Cu5Al3 [P-6m2]
functional: DFT-PBE
N(E) within ~0.2 eV of E$_{F}$: 0.251 states/eV per atom

NiPt [P-6m2]
functional: vdW-DF-C09
N(E) within ~0.2 eV of E$_{F}$: 1.751 states/eV per atom
average Fermi velocity: 2.412 10⁵ m/s
near-E$_{F}$ spin polarization: -75.21 %
maximum spin magnetic moment on a single atom: 0.798 μ_B
expt.: Ni0.5Pt0.5 (alloy, Fm-3m): ordered moment = 0.28 μB (for Ni, magnetic diffuse neutron scattering)

WC [R3m], -3.6% isotropic strain within the (0001) plane
functional: DFT-r2SCAN
N(E) within ~0.2 eV of E$_{F}$: 0.345 states/eV per atom
average Fermi velocity: 4.765 10⁵ m/s

TaMoSe$_{4}$ [P$\bar{6}$m2], -1.5% isotropic strain within the (0001) plane
functional: LDA+SOC
N(E) within ~0.2 eV of E$_{F}$: 0.412 states/eV per atom

Pt$_{3}$Ag [Cmmm], -1.5% strain applied along the [001] axis
functional: DFT-r2SCAN
N(E) within ~0.2 eV of E$_{F}$: 0.793 states/eV per atom

AuInSSe [P3m1]
functional: PBE+D3(BJ)
remark: doubtful: the k-mesh, or the interpolation on it, may be too coarse
N(E) within ~0.2 eV of E$_{F}$: 0.229 states/eV per atom

RuNbO$_{4}$ [Cmmm]
functional: revPBE
N(E) within ~0.2 eV of E$_{F}$: 0.660 states/eV per atom
near-E$_{F}$ spin polarization: -22.11 %
maximum spin magnetic moment on a single atom: 0.293 μ_B

Hf3V2N5 [R-3m], +3% biaxial strain in the (0001) plane, other dimensions held
functional: MS2
N(E) within ~0.2 eV of E$_{F}$: 0.538 states/eV per atom

SnSi$_{3}$ [R$\bar{3}$m], at the lattice parameters of GeSi$_{3}$
functional: revTPSS
N(E) within ~0.2 eV of E$_{F}$: 0.417 states/eV per atom
average Fermi velocity: 9.462 10⁵ m/s

Ta [Im-3m]
functional: DFT (LDA)
N(E) within ~0.2 eV of E$_{F}$: 1.374 states/eV per atom
average Fermi velocity: 5.872 10⁵ m/s

Ge$_{2}$VSbTe$_{5}$ [P3m1], ε = +1% along [11$\bar{2}$0], all other strain components zero
functional: rev-vdW-DF2
N(E) within ~0.2 eV of E$_{F}$: 0.447 states/eV per atom
near-E$_{F}$ spin polarization: 90.34 %
maximum spin magnetic moment on a single atom: 2.111 μ_B
strain-induced change in total energy: 0.671 meV per atom
uniaxial stress (tension positive): 0.829 GPa

Pb$_{2}$SbF [P4/mmm]
functional: DFT-r2SCAN
N(E) within ~0.2 eV of E$_{F}$: 0.266 states/eV per atom
average Fermi velocity: 5.848 10⁵ m/s